Computed values

## Ag8 Ba3 Ga3 (space group P-1, No. 2)
HSE06 results
density of states within about 0.4 eV of the Fermi level: 0.432 states/eV per atom

## B2 CoGa (space group Pm-3m, No. 221), aluminum-on-cobalt substitution (Al_{Co}), 1 in 16
r²SCAN+rVV10 results
remark: doubtful: the cell isn't fully relaxed
density of states within about 0.4 eV of the Fermi level: 0.390 states/eV per atom
spin polarisation near the Fermi level: 19.76 %
net spin moment of the cell: 6.148 μB
largest spin moment on one atom: 1.099 μB

## beta-HgS (space group F-43m, No. 216), zinc-on-mercury substitution (Zn_{Hg}), 6.25% Zn
HSE06 results
remark: doubtful: differences from other cells or methods may come from unequal k-meshes, smearings or other settings
calculated widest gap near the Fermi level: 0.520 eV
calculated gap between filled and empty levels: 0.520 eV
expt.: HgS (F-43m): optical gap = 0.54 eV (film, absorption edge from transmission and reflection)

## Ba2ZnO3 (space group C2/c), Cs substituting for Ba (site 1 of 2), 1 in 8
vdW-DF2 results
remark: doubtful: it includes the strain energy of another functional's geometry
substitution energy: 3.88 eV

## ordered MoVS1.5Te2.5 (space group P3m1, No. 156), antimony-on-molybdenum substitution (Sb_{Mo}) (site 1 of 2), 1 in 6
PBEsol+DMFT results
largest lasting moment of a d shell in the paramagnet: 0.808 μB
largest instantaneous moment of a d shell: 2.030 μB

## Al8 Ni1 (space group I4/mmm, No. 139), neutral antisite nickel on the aluminum sublattice (Ni_{Al}) (next to 11 Al and 1 Ni), 27-atom cell, Ni-rich
vdW-DF-cx results
remark: doubtful: it includes the strain energy of another functional's geometry
formation energy: -0.99 eV

## Al1 Pt1 Th1 (space group P-62m, No. 189)
r2SCAN results
lattice constant a: 7.303 Å
lattice constant c: 4.166 Å
density: 11.75 g/cm³
mean distance to the nearest neighbour: 2.838 Å
shortest distance between two atoms: 2.678 Å
expt.: a = 7.271 Å (Fe2P type, along a)

## Ag1 Ni2 Sn4 (space group R-3m, No. 166), manganese-on-nickel substitution (Mn_{Ni}), 1 in 8
PBEsol results
lattice constant a: 4.223 Å
lattice constant c: 26.67 Å
mean distance from the doped site to its 8 nearest neighbours: 2.672 Å
change in volume per atom: 0.800 %

## Cs1 Cu1 S4 (space group P212121, No. 19), silver-on-copper substitution (Ag_{Cu}), 12.5% Ag
DD-r²SCANH+SOC results
calculated widest gap near the Fermi level: 3.610 eV
calculated gap between filled and empty levels: 3.610 eV

## La7Zr (space group Fm-3m), Lu substituting for La (next to 12 La), 1 in 28
HSE06 results
density of states within about 0.4 eV of the Fermi level: 1.257 states/eV per atom

## Al3 Nb2 Zn1 (10-10) (space group P63/mmc, No. 194), 13.3 Å film
PET-MAD-S 1.6 (machine-learned potential) results
surface energy: 1.90 J/m²

## SrAl (space group Cmcm)
PBEsol results
density of states within about 0.4 eV of the Fermi level: 0.747 states/eV per atom